* PtPd$_6$Ag (space group P4/mmm, #123): r²SCAN density 12.80 g cm⁻³, nearest-neighbor distance averaged over all atoms 2.771 Å, lattice parameter along the a axis 3.930 Å, unit cell dimension c 7.909 Å, mean Ag-site bond distance (CN = 12) 2.797 Å
* TlFeF$_6$ (space group R$\bar{3}$, #148): r²SCAN calculated E$_g$ 2.05 eV
* CaPb$_2$Te$_3$ (space group Immm, #71): r²SCAN effective mass of electrons 0.17 m₀
* Cs$_2$Ba$_2$PAs (space group P4mm, #99): MACE-MPA-0 (machine-learned potential) VRH shear modulus G 6.71 GPa, Hill-averaged Young's modulus 17.11 GPa, single-crystal elastic constant C11 23.75 GPa, single-crystal elastic constant C12 2.12 GPa, single-crystal elastic constant C13 8.33 GPa, single-crystal elastic constant C33 32.72 GPa
* MgZnHg$_2$SeTe$_3$ (space group Pm, #6): SCAN0 (remark: doubtful: it includes the strain energy of another functional's geometry) ΔE relative to the Pmm2 configuration -7.125 meV atom⁻¹
* NaLiTiF$_6$ (space group P312, #149): OFR2 calculated min. direct gap 4.962 eV
* Nb3Os (space group P4/mmm): MACE-MPA-0 (machine-learned potential) atomic volume 16.9 Å^3/atom [experiment: Nb3Os (Pm-3n): volume = 16.79 Å³/atom (diffraction)]
* Kr (space group P6$_3$/mmc, #194), at 2 GPa: rev-vdW-DF2 atomic volume 35.5 Å^3/atom
* PbGe$_{11}$ (space group C222, #21): SevenNet-0 (machine-learned potential) (remark: without LO-TO splitting) highest phonon wavenumber at q = 0 (without LO–TO splitting) 203 cm⁻¹
* BaPbAs (space group P2$_1$/m, #11): PET-MAD-S 1.6 (machine-learned potential) atomic volume 34.5 Å^3/atom
* Ni$_2$AuAgSb$_4$ (space group P2/m, #10): PBEsol DOS near E$_F$ (about ±0.2 eV) 0.375 states/eV per atom, VRH shear modulus G 31.22 GPa, Hill-averaged Young's modulus 85.06 GPa, Poisson's ratio (Hill) 0.362, v$_L$ (polycrystal) 3.905 km s⁻¹, shear sound speed (polycrystalline) 1.816 km s⁻¹
* Cd5SSeTe3 (space group R3m), ε_biax = +4.5% in the (0001) plane, all other strains zero: PET-OMat-S (machine-learned potential) strain energy 32.87 meV atom⁻¹, half-trace of the in-plane stress tensor (compression negative) 3.212 GPa
* ScMn$_3$Pt$_{12}$ (space group P4/mmm, #123): MACE-MPA-0 (machine-learned potential) atomic volume 15.4 Å^3/atom
* AuAgBr5 (space group C2/m), -0.8% biaxial strain in the (100) plane: HSE06+D3(BJ) calculated E$_g$ 0.00 eV
* NbTi$_2$S$_2$Se$_4$ (space group P3m1, #156): rev-vdW-DF2 atomic volume 21.4 Å^3/atom
* LaCuSb (space group P63/mmc): HSE06 DOS near E$_F$ (about ±0.4 eV) 0.119 states/eV per atom
* Na2BeGeP2 (space group P3m1): SevenNet-l3i5 (machine-learned potential) single-crystal elastic constant C44 7.10 GPa, Poisson's ratio (Hill) 0.305
* Cr$_3$B$_4$ (space group Immm, #71), -0.8% [001] uniaxial strain: PET-MAD-S 1.6 (machine-learned potential) atomic volume 7.7 Å^3/atom [experiment: unstrained Cr3B4 (Immm): volume = 8.20 Å³/atom (diffraction)]
* Zr$_2$Sn (space group P4/nmm, #129): TM DOS near E$_F$ (about ±0.2 eV) 0.755 states/eV per atom
* Na$_4$SnPb$_3$Br$_{12}$ (space group I4/m, #87): HSE06 density 4.001 g cm⁻³, nearest-neighbor distance averaged over all atoms 3.036 Å, lattice parameter along the a axis 11.31 Å, unit cell dimension c 11.61 Å, mean Na-site bond distance (CN = 8) 3.711 Å
* Cd$_2$MgSbBi (space group Cmc2$_1$, #36): MACE-MPA-0 (machine-learned potential) VRH shear modulus G 4.02 GPa, Hill-averaged Young's modulus 11.60 GPa, Poisson's ratio (Hill) 0.444, v$_L$ (polycrystal) 2.345 km s⁻¹, shear sound speed (polycrystalline) 0.747 km s⁻¹, θ$_D$ from the mean sound velocity 84.66 K
* Ba2CuAg3O4 (space group C2/m), +2.4% biaxial strain in the (001) plane: CHGNet 0.3.0 (machine-learned potential) atomic volume 19.4 Å^3/atom
* Mg$_2$HgZnSeTe$_3$ (space group Amm2, #38): mBEEF calculated E$_g$ 1.02 eV
* CoPd$_5$Si$_3$ (space group I$\bar{4}$m2, #119): LDA calculated E$_g$ 0.00 eV